crystal & space group & method & atomic volume [Å³/atom] & expt. \\
\hline
MnIrGe & P4/nmm & DFT-r2SCAN & 16.1 & - \\
CoCl$_2$ & R$\bar{3}$m & DFT-PBE & 24.2 & volume = 21.09 Å³/atom (diffraction) \\
Co$_8$H$_3$ & Pbam & DFT-r2SCAN & 8.3 & - \\
KSbSe3 & P-1 & optB86b-vdW & 30.3 & - \\
SrIn$_2$S$_4$ & Cmcm & r2SCAN+rVV10 & 22.5 & SrIn2S4 (Fddd): volume = 25.66 Å³/atom (diffraction) \\
Zn2(NH2)P & Cm & DFT-r2SCAN & 13.3 & - \\
Na$_2$Bi & P$\bar{6}$2c & DFT-r2SCAN & 29.2 & - \\
BaAcScHfO6 & P-1 & DFT-r2SCAN & 14.2 & - \\
EuSbO$_4$ & P2/c & DFT-r2SCAN & 13.2 & - \\
BiThGeTaO8 & I-4 & DFT-HSE06 & 13.0 & - \\
Li$_4$GeO$_4$ & C2 & r2SCAN+rVV10 & 9.6 & Li4GeO4 (Cmcm): volume = 9.60 Å³/atom (diffraction) \\
TlNO$_2$ & P3$_1$21 & DFT-HSE06 & 17.6 & - \\